{"compound": "SiGe", "space_group": "P21/m", "system": "(010) surface, 5.9 Å film, hydrogen-capped", "method": "LAK", "VBM depth below vacuum [eV]": 4.93}
{"compound": "Tl2InTiCl6", "space_group": "R-3", "system": "Pt_Ti center, substituted fraction x = 1/4", "method": "r2SCAN", "substitutional energy [eV]": 5.30}
{"compound": "(010)-oriented KCaBrI2 surface", "space_group": "P21/m", "system": "thickness t = 4.6 Å", "method": "PBEsol", "computed VBM–CBM gap [eV]": 4.08}
{"compound": "ZrRhCuSi2", "space_group": "F222", "method": "r2SCAN", "cell volume per atom [Å3/atom]": 14.7}
{"compound": "Ba4SO3", "space_group": "Cmce", "method": "PBEsol", "heat of formation [eV/atom]": -2.40}
{"compound": "(001)-oriented aluminium antimonide surface", "space_group": "P42/mnm", "system": "thickness t = 10.9 Å", "method": "HSE06", "mean nearest-neighbor separation [angstrom]": 2.641, "vertical distance between the film's topmost and bottommost nuclei [angstrom]": 9.182, "minimum atomic pair distance r_min [angstrom]": 2.622}
{"compound": "CsRbMg2P2", "space_group": "P4mm", "method": "r2SCAN", "harmonic average of the effective mass of holes over crystal directions [m₀]": 0.805, "enthalpy of mixing ΔH_mix from the P4/nmm end members CsMgP and RbMgP [meV atom⁻¹]": 4.387}
{"compound": "Sc2Ru4GaAl", "space_group": "P4/mmm", "system": "neutral Sc vacancy (site 2 of 2), 32-atom cell, from the pure elements", "method": "r2SCAN", "defect formation energy [eV]": 2.29}
{"compound": "(100)-oriented Rb2NiCl5 surface", "space_group": "I4mm", "system": "thickness t = 7.0 Å", "method": "vdW-DF2", "magnetic moment [μB per atom]": 0.12}
{"compound": "fcc nickel", "system": "Sc_Ni center, substituted fraction x = 1/27", "method": "OFR2", "remark": "doubtful: it includes the strain energy of another functional's geometry", "substitutional energy [eV]": -0.82}
{"compound": "UIr2Ge2", "space_group": "I4/mmm", "system": "Pd_Ir center, substituted fraction x = 1/10", "method": "PBEsol", "remark": "not the ground state", "lattice parameter along the a axis [angstrom]": 4.056, "unit-cell parameter c [angstrom]": 10.38, "average of the 4 shortest interatomic distances from the doping site [angstrom]": 2.459, "per-atom volume change ΔV/V0 [%]": 0.117}
{"compound": "cubic Ca3PCl3", "method": "LAK", "cell volume per atom [Å3/atom]": 26.5, "observed": "volume = 26.22 Å³/atom (diffraction)"}
{"compound": "L12 TaCo3", "space_group": "Pm-3m", "system": "W_Ta center, doped with 12.5% tungsten", "method": "MGGAC", "electronic DOS in a window of about ±0.4 eV centered on the Fermi energy [states/eV per atom]": 0.693}
{"compound": "Mo6PtAl", "space_group": "P-4m2", "system": "neutral Al-on-Pt antisite, 32-atom cell", "method": "PBEsol", "electronic DOS in a window of about ±0.4 eV centered on the Fermi energy [states/eV per atom]": 0.677}
{"compound": "(001)-oriented Sc6Rh5Ge surface", "space_group": "Immm", "system": "thickness t = 6.8 Å", "method": "r2SCAN", "mean nearest-neighbor separation [angstrom]": 2.722, "vertical distance between the film's topmost and bottommost nuclei [angstrom]": 4.756, "minimum atomic pair distance r_min [angstrom]": 2.637}
{"compound": "SrCaPtLi", "space_group": "Cm", "method": "PET-OMat-S (machine-learned potential)", "heat of formation [eV/atom]": -0.51}
{"compound": "orthorhombic palladium monosilicide", "system": "Co_Pd center, substituted fraction x = 1/16", "method": "PBEsol", "electronic DOS in a window of about ±0.4 eV centered on the Fermi energy [states/eV per atom]": 0.273}
{"compound": "BeCu", "space_group": "Pm-3m", "system": "(110) surface, 3.8 Å film", "method": "PBEsol", "E_vac − EF [eV]": 5.00}
{"compound": "Y2RhSn", "space_group": "P21/m", "method": "PBEsol", "lowest optical phonon frequency at Γ (imaginary shown as negative) [cm-1]": 61.27}
{"compound": "Fe6BSiGe", "space_group": "P-6", "method": "PBEsol", "electronic DOS in a window of about ±0.4 eV centered on the Fermi energy [states/eV per atom]": 0.693, "spin polarization near the Fermi level [%]": -42.75, "maximum site-projected spin moment [μB]": 2.198, "spin-orbit-induced magnetic anisotropy energy (positive for an easy axis) [meV atom⁻¹]": 0.008, "uniaxial magnetocrystalline anisotropy constant Ku (positive for easy axis) [MJ/m³]": 0.121, "element-resolved orbital moment for the most magnetic element [μB]": 0.048}
{"compound": "NbNiAl2", "space_group": "I-4m2", "method": "PBEsol", "electronic DOS in a window of about ±0.4 eV centered on the Fermi energy [states/eV per atom]": 0.815, "Hill-averaged shear modulus GH [GPa]": 48.70, "VRH Young's modulus [GPa]": 132.0, "single-crystal elastic constant C11 [GPa]": 191.7, "single-crystal elastic constant C12 [GPa]": 160.6, "single-crystal elastic constant C13 [GPa]": 116.5}
{"compound": "SrLaPt2P2", "space_group": "P63/mmc", "system": "neutral La vacancy, 36-atom cell", "method": "PBEsol", "electronic DOS in a window of about ±0.4 eV centered on the Fermi energy [states/eV per atom]": 0.456}
{"compound": "CdZn5S6", "space_group": "Cm", "system": "V_S (q = 0) center (site 4 of 6), 48-atom simulation cell, with respect to the elemental phases", "method": "HSE06", "defect formation energy [eV]": 3.80}
{"compound": "(10-10)-oriented rhombohedral nickel subselenide surface", "system": "thickness t = 5.1 Å", "method": "HSEsol", "remark": "doubtful: it includes the strain energy of another functional's geometry", "E_surf [J/m²]": 0.97}